Calculated properties

r2SCAN meta-GGA gives AlHCl (I4/mmm) (remark: doubtful: two programs disagree under PBEsol) a length of lattice vector c of 17.07 Å.

HSE06+D3 predicts that nitrogen (P6_3/mmc, no. 194) (under uniaxial strain of +1.5% in the [11-20] direction) (remark: doubtful: two programs disagree under rev-vdW-DF2) has a length of lattice vector c of 7.401 Å. When unstrained N2 (β, P63/mmc) is measured, a = 4.03, c = 6.57 Å.

r2SCAN meta-GGA gives ZrMo2SiC4 (P3m1, no. 156) (+1% equibiaxial strain in (10-10)) a length of lattice vector c of 10.23 Å, a ρ_calc of 5.721 g/cm^3, a mean nearest-neighbor separation of 1.986 Å, a minimum first-shell distance around Si of 1.871 Å, a d_max from Si to its first coordination shell of 2.053 Å and an out-of-plane strain ε⊥ for the (10-10) orientation of -0.876 %.

r2SCAN meta-GGA gives BePbSb2 (I-42d, no. 122) (+1% equibiaxial strain in (100)) a length of lattice vector c of 12.52 Å, a ρ_calc of 6.436 g/cm^3, a mean nearest-neighbor separation of 2.587 Å, a minimum first-shell distance around Sb of 2.474 Å, a d_max from Sb to its first coordination shell of 2.476 Å and an out-of-plane strain ε⊥ for the (100) orientation of -0.934 %.

r²SCAN+D3(BJ) gives BSF (R3m, no. 160) (remark: doubtful: two programs disagree under rev-vdW-DF2) a length of lattice vector c of 14.93 Å.

r2SCAN meta-GGA gives CuIn (P6_3/mmc, no. 194) (under uniaxial strain of -1.5% in the [1-100] direction) (remark: doubtful: the k-mesh, or the interpolation on it, may be too coarse) a length of lattice vector c of 4.932 Å and a minimum first-shell distance around Cu of 2.466 Å.

GGA-PBEsol predicts that CoPd5 (P-62m, no. 189) (+1.5% equibiaxial strain in (10-10)) has a length of lattice vector c of 4.494 Å, a ρ_calc of 11.44 g/cm^3, a mean nearest-neighbor separation of 2.655 Å, a minimum first-shell distance around Co of 2.663 Å, a d_max from Co to its first coordination shell of 2.742 Å and an out-of-plane strain ε⊥ for the (10-10) orientation of -1.352 %.

r2SCAN meta-GGA gives InCrO2 (R-3m) (+0.5% biaxial strain in the (11-20) plane) a length of lattice vector c of 19.59 Å, a ρ_calc of 6.472 g/cm^3, a mean nearest-neighbor separation of 2.067 Å, a minimum first-shell distance around In of 2.263 Å, a d_max from In to its first coordination shell of 2.263 Å and an out-of-plane strain ε⊥ for the (11-20) orientation of -0.281 %.

GGA-PBEsol gives SnHgS2 (P3m1, no. 156) (remark: doubtful) a length of lattice vector c of 9.288 Å.

HSE06 hybrid DFT gives Cs2YbCl4 (I4/mmm, no. 139) a length of lattice vector c of 17.42 Å and a ρ_calc of 3.708 g/cm^3.

r2SCAN meta-GGA predicts that Sc2NbZn (P4/mmm, no. 123) (-2.4% equibiaxial strain in (100)) has a length of lattice vector c of 7.793 Å, a ρ_calc of 5.439 g/cm^3, a mean nearest-neighbor separation of 2.899 Å, a minimum first-shell distance around Sc of 2.854 Å, a d_max from Sc to its first coordination shell of 3.187 Å and an out-of-plane strain ε⊥ for the (100) orientation of 1.918 %.

GGA-PBEsol gives CsKAsF6 (P3m1, no. 156) (remark: doubtful) a length of lattice vector c of 5.333 Å.

r2SCAN meta-GGA predicts that Y3Au2Ga (P4/mmm, no. 123) (under uniaxial strain of -0.75% in the [100] direction) has a length of lattice vector c of 10.86 Å, a ρ_calc of 8.821 g/cm^3, a mean nearest-neighbor separation of 3.089 Å, a minimum first-shell distance around Ga of 3.094 Å, a d_max from Ga to its first coordination shell of 3.094 Å and a mean lateral strain ε_lat of 0.246 %.

r2SCAN meta-GGA predicts that sodium trisulfide (Fdd2, no. 43) (remark: doubtful) has a length of lattice vector c of 4.558 Å.

r2SCAN meta-GGA predicts that ScRhPt2 (P4/mmm, no. 123) (under uniaxial strain of -1% in the [100] direction) has a length of lattice vector c of 4.011 Å, a ρ_calc of 14.55 g/cm^3, a mean nearest-neighbor separation of 2.767 Å, a minimum first-shell distance around Pt of 2.767 Å, a d_max from Pt to its first coordination shell of 2.811 Å and a mean lateral strain ε_lat of 0.345 %.

r2SCAN meta-GGA predicts that KScIn2Br6 (R3, no. 146) (remark: doubtful: two programs disagree under PBEsol) has a length of lattice vector c of 19.26 Å.

HSE06 hybrid DFT predicts that MgCdHg2Se4 (I-42m, no. 121) (under uniaxial strain of -0.8% in the [100] direction) has a length of lattice vector c of 12.21 Å, a ρ_calc of 6.219 g/cm^3, a mean nearest-neighbor separation of 2.614 Å, a minimum first-shell distance around Mg of 2.582 Å, a d_max from Mg to its first coordination shell of 2.582 Å and a mean lateral strain ε_lat of 0.332 %.

r2SCAN meta-GGA predicts that ZnPbF6 (R-3) has a length of lattice vector c of 14.32 Å, a ρ_calc of 5.804 g/cm^3 and a mean nearest-neighbor separation of 2.022 Å. When it is measured, a = 5.21, c = 14.15 Å.

r2SCAN meta-GGA predicts that rhombohedral lanthanum aluminate (+1.6% equibiaxial strain in (10-10)) has a length of lattice vector c of 13.31 Å, a ρ_calc of 6.393 g/cm^3, a mean nearest-neighbor separation of 2.032 Å, a minimum first-shell distance around Al of 1.900 Å, a d_max from Al to its first coordination shell of 1.929 Å and an out-of-plane strain ε⊥ for the (10-10) orientation of -1.055 %. When unstrained LaAlO3 (pseudocubic perovskite, R-3c) is measured, the density is 6.51 g/cm³ (single crystal, 298 K). When unstrained LaAlO3 (rhombohedral perovskite, R-3c) is measured, a = 5.366, c = 13.109 Å (single crystal, 300 K, hexagonal setting, single-crystal XRD).

r2SCAN meta-GGA gives TiPd2 (I4/mmm) (+1% uniaxial strain along [100]) a length of lattice vector c of 8.733 Å, a ρ_calc of 9.523 g/cm^3, a mean nearest-neighbor separation of 2.661 Å, a minimum first-shell distance around Pd of 2.661 Å, a d_max from Pd to its first coordination shell of 3.279 Å and a mean lateral strain ε_lat of -0.728 %. In experiments on unstrained TiPd2 (MoSi2 type, I4/mmm), a = 3.24, c = 8.48 Å.

HSE06 hybrid DFT gives Cs2SnCl2I2 (I4/mmm, no. 139) (-0.8% equibiaxial strain in (100)) a length of lattice vector c of 19.18 Å, a ρ_calc of 3.882 g/cm^3, a mean nearest-neighbor separation of 3.184 Å, a minimum first-shell distance around Sn of 2.796 Å, a d_max from Sn to its first coordination shell of 2.828 Å and an out-of-plane strain ε⊥ for the (100) orientation of 0.339 %. When unstrained Cs2SnCl2I2 (I4/mmm) is measured, a = 5.59, b = 5.59, c = 18.898 Å (single crystal, 293 K, single-crystal X-ray diffraction).

r2SCAN meta-GGA predicts that NiAs-type scandium monotelluride (under uniaxial strain of -1.5% in the [11-20] direction) has a length of lattice vector c of 6.974 Å, a ρ_calc of 5.625 g/cm^3, a mean nearest-neighbor separation of 2.940 Å, a minimum first-shell distance around Te of 2.940 Å and a d_max from Te to its first coordination shell of 2.949 Å. Measurements on unstrained ScTe (NiAs type, P63/mmc) find a = 4.13, c = 6.749 Å. Measurements on unstrained ScTe (hexagonal, P63/mmc) find a density of 5.65 g/cm³ (298 K).

r2SCAN meta-GGA gives InAlP2 (P-4m2) (+3% biaxial strain in the (100) plane) a length of lattice vector c of 11.74 Å, a ρ_calc of 3.526 g/cm^3, a mean nearest-neighbor separation of 2.469 Å, a minimum first-shell distance around In of 2.552 Å, a d_max from In to its first coordination shell of 2.588 Å and an out-of-plane strain ε⊥ for the (100) orientation of -1.710 %.

r2SCAN meta-GGA predicts that NaPS (P2_1/m, no. 11) (remark: doubtful) has a length of lattice vector c of 6.498 Å.

r2SCAN meta-GGA predicts that GeTiO3 (R-3, no. 148) (remark: doubtful) has a length of lattice vector c of 20.03 Å.

GGA-PBEsol predicts that Hf2OSe (R3m, no. 160) (remark: doubtful) has a length of lattice vector c of 19.56 Å and a mean distance between the oxygen site and the 6 closest atoms of 2.323 Å.

r2SCAN meta-GGA gives Al2BP2As (P3m1, no. 156) (-0.5% equibiaxial strain in (10-10)) a length of lattice vector c of 9.172 Å, a ρ_calc of 3.068 g/cm^3, a mean nearest-neighbor separation of 2.182 Å, a minimum first-shell distance around P of 1.964 Å, a d_max from P to its first coordination shell of 2.346 Å and an out-of-plane strain ε⊥ for the (10-10) orientation of 0.297 %.

r2SCAN meta-GGA predicts that In3AlAs4 (R3m, no. 160) (under uniaxial strain of +1.6% in the [11-20] direction) has a length of lattice vector c of 41.50 Å, a ρ_calc of 5.119 g/cm^3, a mean nearest-neighbor separation of 2.569 Å, a minimum first-shell distance around In of 2.620 Å, a d_max from In to its first coordination shell of 2.656 Å and a mean lateral strain ε_lat of -0.427 %.

HSE06 hybrid DFT predicts that CsCl3 (R-3m) (remark: doubtful: two programs disagree under PBEsol) has a length of lattice vector c of 21.25 Å.

r2SCAN meta-GGA predicts that tetragonal PbTiO3 (P4mm) (+3% biaxial strain in the (100) plane) (remark: doubtful: two programs disagree under PBEsol) has a length of lattice vector c of 4.621 Å. As measured, unstrained PbTiO3 (tetragonal, P4mm) has a = 3.904, c = 4.151 Å.

HSE06 hybrid DFT predicts that magnesium cyanamide (R-3m, no. 166) (-0.5% equibiaxial strain in (11-20)) has a length of lattice vector c of 14.03 Å, a ρ_calc of 2.470 g/cm^3, a mean nearest-neighbor separation of 1.462 Å, a minimum first-shell distance around Mg of 2.186 Å, a d_max from Mg to its first coordination shell of 2.196 Å and an out-of-plane strain ε⊥ for the (11-20) orientation of 0.349 %. Experimentally, unstrained MgCN2 (R-3m) has a = 3.273, c = 14.128 Å (powder X-ray diffraction).

r2SCAN meta-GGA gives Li2AuAs (Cmcm) (remark: doubtful: two programs disagree under PBEsol) a length of lattice vector c of 5.599 Å.